DFT results

formula  space group  case  functional  result  experiment
K2S5  C2/m  -  r²SCANh  volume 24.8 Å³/atom  K2S5 (P212121): volume = 26.66 Å³/atom (diffraction)
Cu2Co  #164  -  LAK  formation energy 0.07 eV/atom  -
Al2Ir2FeMnNb2  #115  +0.75% biaxial strain parallel to (001)  MS1  density of states within about 0.2 eV of the Fermi level 0.193 states/eV per atom; spin polarisation near the Fermi level 85.89 %; largest spin moment on one atom 1.367 μB; energy relative to the unstrained cell 1.739 meV/atom; mean in-plane stress, positive in tension 2.730 GPa  -
In2Ag3  #164  -  HSE06 hybrid DFT  calculated band gap 0.00 eV  -
Cd2ZnS2Se  I4mm  -  r2SCAN meta-GGA  formation energy -0.62 eV/atom  -
PdPt2Se6  #162  -  r²SCAN+D3(BJ)  density of states within about 0.2 eV of the Fermi level 0.236 states/eV per atom  -
ordered NiIr2Ga0.5Al0.5  #123  -  r²SCAN+rVV10  density of states within about 0.2 eV of the Fermi level 0.696 states/eV per atom; spin polarisation near the Fermi level -61.12 %; largest spin moment on one atom 1.105 μB  -
CdMgGe  #216  uniaxial strain ε = +0.75% along [111]  HSE06 hybrid DFT  energy relative to the unstrained cell 0.390 meV/atom; uniaxial stress, positive in tension 0.741 GPa  -
SnPtCd2  #36  uniaxial strain ε = +0.5% along [001]  r2SCAN meta-GGA  lattice constant a 3.981 Å; lattice constant b 9.813 Å; lattice constant c 8.623 Å; density 10.62 g/cm³; mean distance to the nearest neighbour 2.776 Å; shortest distance from Cd to its first shell of neighbours 2.815 Å  -
Co2W  #227  spin-restricted  DFT (PBEsol)  density of states within about 0.2 eV of the Fermi level 1.653 states/eV per atom; energy relative to the ferromagnetic start 0.26 meV per Co atom  -
Lu2Co3NiSi4  Ibam  Ibam order with 25% unlike pairs  DFT (PBEsol)  volume 13.8 Å³/atom  -
InGaMgO4  R3m  -  MS2  volume 11.6 Å³/atom  -
BiLi2RbCs3As  #156  -  MACE-MPA-0 (machine-learned potential)  formation energy -0.35 eV/atom  -
LiCu8  I4/mmm  -  HSE06 hybrid DFT  calculated band gap 0.00 eV  -
ZrCoGe  Pnma  +1% biaxial strain in the (001) plane  WC  density of states within about 0.4 eV of the Fermi level 0.728 states/eV per atom  -
Au2BaSi  #160  -  vdW-DF2  calculated band gap 0.00 eV  -
AlNaSiSe4  #82  -  DFT (PBEsol)  formation energy -0.75 eV/atom  -
87R-carborundum  -  +2.4% biaxial strain parallel to (11-20)  HSE06 hybrid DFT  lattice constant a 3.124 Å; lattice constant c 223.9 Å; density 3.109 g/cm³; mean distance to the nearest neighbour 1.897 Å; shortest distance from C to its first shell of neighbours 1.896 Å; longest distance from C to its first shell of neighbours 1.930 Å  unstrained SiC (87R, R3m): a = 3.073, c = 218.657 Å; unstrained SiC (α, P63mc): density = 3.17 g/cm³ (ceramic, sintered with B and Al additions, about 99% dense)
Pd4B  #166  -  r2SCAN meta-GGA  formation energy -0.15 eV/atom  -
In3Cr2Hf3  #71  ferromagnetic configuration  r2SCAN meta-GGA  density of states within about 0.4 eV of the Fermi level 0.647 states/eV per atom; spin polarisation near the Fermi level -33.25 %; largest spin moment on one atom 2.662 μB  -
ordered Sn0.5Ge1.5O3  #146  -  rev-vdW-DF2  calculated band gap 2.94 eV  -
Au2Ca5  #15  -  MACE-MPA-0 (machine-learned potential)  formation energy -0.56 eV/atom  -
Fe2CoMgB  #123  -  r2SCAN meta-GGA  density 5.707 g/cm³; mean distance to the nearest neighbour 2.113 Å; lattice constant a 3.932 Å; lattice constant c 3.872 Å; mean distance from the Fe site to its 2 nearest neighbours 1.966 Å  -
In3ScS6  #148  +1% biaxial strain parallel to (10-10)  r2SCAN meta-GGA  volume 22.3 Å³/atom  -